the GeSi₂N₄(010) surface [P2₁/m] (film thickness 5.9 Å) was studied in PBEsol, where its valence band maximum below the vacuum level equals 6.24 eV. La₈SnPb₅ [I4̄] was studied in WC, where its mean atomic volume equals 33.5 Å³/atom. Within PBEsol, neutral hydrogen at an interstitial site in HfGe₅N₈ [I4̄] (vs. pure elements, 28 atoms/cell) is found to have an energy of formation of 0.88 eV. Within PBE, a (110)-oriented slab of ruthenium monoaluminide (with a thickness of about 8 Å) is found to have a unit-cell parameter a of 3.003 angstrom, a lattice parameter b of 4.247 angstrom, a mean nearest-neighbour distance of 2.589 angstrom and a thickness between the outermost atoms of 6.338 angstrom. A freestanding sheet of HfZrAs₂Br₂ [P2/m] (2 ML) was studied in PBE+D3(BJ), where its mean nearest-neighbour distance equals 2.674 angstrom, its thickness between the outermost atoms equals 9.850 angstrom and its average interlayer spacing equals 6.277 angstrom. Within r2SCAN, tin substituting for aluminum (site 2 of 3) in TiNbAl₆ [Cmmm] (Sn doping level: 2.78%) is found to have a density of electronic states g(E) within roughly 0.4 eV on either side of the Fermi level of 0.290 states/eV per atom. A neutral tungsten-on-selenium antisite (site 4 of 4) in WMoSe₄ [C2/m] (vs. pure elements, 24 atoms/cell) was studied in revTPSS (remark: doubtful: it includes the strain energy of another functional's geometry), where its energy of formation equals 6.16 eV. Within MS2, nitrogen substituting for oxygen in zirconium oxide [P3̄m1] (N doping level: 16.7%) is found to have a net spin magnetic moment per cell of 1 μB and a largest local magnetic moment (spin contribution) of 0.534 μB. Within r2SCAN+D4, Cd₉ZnHg₂S₁₂ [Cm] is found to have a reciprocal of the direction-averaged inverse hole effective mass of 0.357 mₑ. A freestanding sheet of SnSSe [C2/m] (number of layers: 1) was studied in PBE+D3(BJ), where its valence band maximum below the vacuum level equals 6.13 eV. A neutral Se-on-Ga antisite (site 4 of 4) in a sheet of Ga4Se3S (32-atom cell) was studied in r2SCAN (remark: doubtful), where its valence band maximum below the vacuum level equals 5.59 eV. Within MACE-MPA-0 (machine-learned potential), Ta substituting for Ir (site 1 of 2) in RuIr3O8 [Cmmm] (1 in 6) is found to have a substitution energy E_sub of -5.80 eV. the alpha-cristobalite gallium(III) phosphate(110) surface (film thickness 9.9 Å) was studied in PBEsol, where its calculated lowest direct band-gap energy E_dir equals 3.961 eV. In the lab, bulk GaPO4 (P3121) shows a band gap of 7.1 eV. the TiGeSi(110) surface [Fdd2] (film thickness 8.5 Å) was studied in PBEsol, where its mean nearest-neighbour distance equals 2.552 angstrom, its separation of the film's two opposite outermost atomic planes equals 6.696 angstrom and its minimum nearest-neighbour distance equals 2.518 angstrom. Within MACE-MPA-0 (machine-learned potential), the In₃PAsSb(010) surface [Imm2] (film thickness 4.4 Å) is found to have a surface formation energy of 0.39 J/m2. A neutral missing sulfur atom (site 3 of 5) in a sheet of W₂MoS₅Se (supercell of 27 atoms) was studied in GFN1-xTB (tight binding), where its calculated maximum bandgap in the neighbourhood of the Fermi energy equals 1.131 eV and its calculated HOMO-LUMO gap equals 1.131 eV.